Computed values

Compound & Space group & System & experimental value & Method & Remark & Result \\
\hline
Na$_{3}$Ge$_{3}$SbSi$_{2}$O$_{14}$ & P321, #150 & - & - & r²SCAN & - & bulk modulus K 78 GPa \\
GeSi$_{35}$C$_{36}$ & P3m1, #156 & - & - & r²SCAN & - & E$_{compound}$ − E$_{competing}$ phases 28 meV per atom \\
MgZrNb2Al3 & P-6m2 & - & - & r²SCAN & - & mean atomic volume 17.8 A^3/atom \\
V$_{5}$O$_{9}$ & P$\bar{1}$, #2 & - & - & r²SCAN, for its lowest face & - & E$_{surf}$ 0.68 J/m²; work function Φ 5.33 eV \\
LaCo$_{2}$Al$_{9}$ & Cmc2$_{1}$, #36 & - & - & r²SCAN & - & net magnetic moment μ 0.00 μB per atom \\
Na$_{2}$CaLa$_{2}$V$_{3}$O$_{13}$ & P2$_{1}$/m, #11 & - & - & r²SCAN+U & the magnetic order is undecided & highest magnetic moment on any atom 0.85 μB; μ_0M_s 0.04 T; energy change from FM to the most stable non-FM ordering 0.0 meV per magnetic atom \\
BaMgSn & P4/nmm, #129 & - & - & GGA-PBEsol & - & bulk modulus K 34 GPa \\
Li$_{4}$Ba$_{2}$CaSi$_{2}$N$_{6}$ & C2/m, #12 & - & - & an estimate of Ce³⁺'s light (r²SCAN+U ΔSCF and a learned potential's force constants, scaled to measurement) & - & estimated E$_{em}$ (Ce³⁺, 5d→4f) 1.93 eV \\
Ca$_{5}$Mn$_{2}$N$_{6}$ & Pm, #6 & - & - & r²SCAN & - & highest magnetic moment on any atom 0.79 μB; μ_0M_s 0.00 T; energy change from FM to the most stable non-FM ordering -2 meV per magnetic atom \\
Cu7Sb2Te2 & P4mm & - & - & r²SCAN & - & net magnetic moment μ 0.00 μB per atom \\
orthorhombic OsB2 & Pmmn & (110) surface & - & r²SCAN+rVV10 & - & specific surface energy 2.46 J/m² \\
CdZn$_{4}$Te$_{5}$ & P3m1, #156 & neutral vacancy on the Cd sublattice (VCd), Cd-rich conditions & - & r²SCAN+rVV10 & - & defect formation energy 1.78 eV \\
Y3Ge5Br & Pmmn & (001) surface & - & RPBE & relaxed again to a c axis 12% longer than its try's & RPBE adsorption energy of H$_{2}$O -0.07 eV \\
KBa3CaB3N6 & R-3m & - & - & PBEsol ΔSCF, scaled to measurement & - & estimated lowest 4f→5d absorption energy of Ce³⁺ 2.47 eV \\
Lu3BiS6 & Ia-3 & Fe on Lu's site & - & r²SCAN, against HSE06's band edges & - & acceptor energy level E$_{A}$ measured from the top of the valence band 1.04 eV; deepest defect level measured from the nearest band edge 1.04 eV \\
r-boron nitride & - & - & formation enthalpy = -247.6 kJ/mol, or -1.283 eV/atom (r-BN (rhombohedral), 298 K, derived from measured w-BN to r-BN transformation enthalpy, transformation enthalpy calorimetry) & r²SCAN+rVV10 & - & ΔE$_{f}$ -1.41 eV per atom \\